Al3BiGaP3 in R3m, rhombohedral
functional: HSE06
calculated E_gap: 0.79 eV

Sc3NiZn2 in P2/m
functional: HSE06
calculated E_gap: 0.00 eV

LiAuH2 in R-3m, (10-10) surface, 9.1 Å film
functional: sX-LDA
calculated E_gap: 0.95 eV

Pt4Cu3 in I4/mmm, (100) surface, 6.8 Å film
functional: r²SCAN+SOC
calculated E_gap: 0.00 eV

FePtNi in C2, (100) surface, 8.5 Å film
functional: HSE03
calculated E_gap: 0.00 eV

UNi2P2 in I4/mmm
functional: LDA
calculated E_gap: 0.00 eV

YScAu2Ga2 in P-3m1, (11-20) surface, 8.8 Å film
functional: HSE06
calculated E_gap: 0.00 eV

Ba2CdMg in P4/mmm, tetragonal
functional: PBEsol
calculated E_gap: 0.00 eV

AgCu4NiPt2 in Pmm2, orthorhombic
functional: HSE06
calculated E_gap: 0.00 eV

KScSe2 in R-3m, rhombohedral, (11-20) facet, 7.9 Å slab
functional: HSE06
calculated E_gap: 2.80 eV

GaTaO4 in C2/m, (110) surface, 7.2 Å film
functional: HSE06
calculated E_gap: 5.42 eV
expt.: bulk GaTaO4 (P2/c): band gap 4.61 eV (powder, diffuse reflectance)

Na2CdSiSe4 in I-42m
functional: PBEsol
calculated E_gap: 1.79 eV

C2NOZr4 in Cmmm, orthorhombic
functional: PBEsol
calculated E_gap: 0.00 eV

Ba5O4 in I4/m, tetragonal, (100) facet, 8.7 Å slab
functional: HSE06
calculated E_gap: 0.00 eV

Ba2S3Se2Si in Cm, monoclinic
functional: HSE06
calculated E_gap: 1.74 eV

Ca3Pd2Sr2 in P-1, triclinic
functional: PBEsol
calculated E_gap: 0.00 eV

Cl2CuK in R-3m, rhombohedral, (11-20) facet, 9.7 Å slab
functional: PBEsol
calculated E_gap: 3.09 eV

Nb4NiP in P4/mcc, tetragonal, (101) facet, 3.8 Å slab
functional: HSE06
calculated E_gap: 0.00 eV

MgSe3TeZn3 in P3m1, trigonal, (11-20) facet, 8.2 Å slab
functional: HSE06
calculated E_gap: 2.84 eV

Al3BP4 in Cm
functional: HSE06
calculated E_gap: 1.84 eV

CaZnO2 in P3121
functional: HSE06
calculated E_gap: 4.02 eV

HfPtAl in P-62m, (10-10) surface, 12.3 Å film
functional: HSE06
calculated E_gap: 0.00 eV

Al4IrPt2 in C2/m, monoclinic
functional: r²SCAN+SOC
calculated E_gap: 0.00 eV

CrTa3W4 in P4/mmm, tetragonal
functional: HSE06
calculated E_gap: 0.00 eV